First-principles data

Within PBEsol, Na2H3CO4F (No. 11) is found to have a computed bandgap of 5.08 eV.
O8 Si3 Ti1 (No. 21) was studied in PBEsol, where its volumetric mass density equals 3.860 g/cm^3, its average nearest-neighbor distance equals 1.793 angstrom, its a-axis lattice constant equals 5.046 angstrom, its lattice parameter b equals 8.776 angstrom, its cell length c equals 5.054 angstrom and its ⟨d⟩ from the Si site to its 6 NNs equals 1.796 angstrom.
the Ir-Rh-Cu compound IrRhCu6 (No. 187) (P = 12 GPa) was studied in LDA, where its volume per atom equals 11.1 A^3/atom.
γ-InSe (R3m) (-3% uniaxial strain along [0001], other dimensions held) was studied in LDA (remark: without LO-TO splitting), where its top zone-centre optical mode equals 232 cm^-1. In experiments on unstrained InSe (gamma (layered), R3m), the highest zone-centre phonon is 227 cm⁻¹ (Raman).
Within r2SCAN, PrY (R-3m) (remark: not the ground state) is found to have a magnetic moment per atom of 1.38 Bohr magnetons per atom.
Within HSE06@PBE, Ge4 S1 Se2 Te1 (No. 6) (biaxial ε∥ = -0.5%, (001) plane) is found to have a computed minimum vertical band gap of 1.101 eV.
the titanium niobium aluminum carbide Ti2NbAlC2 (No. 156) (P = 3 GPa) was studied in r2SCAN, where its volume per atom equals 12.7 A^3/atom.
Within r2SCAN, hafnium orthosilicate (HfSiO4) (No. 187) (biaxial ε∥ = +2%, (10-10) plane) is found to have an E_strained − E_unstrained of 6.840 meV per atom and an avg. in-plane stress (+ = tension) of 2.438 GPa.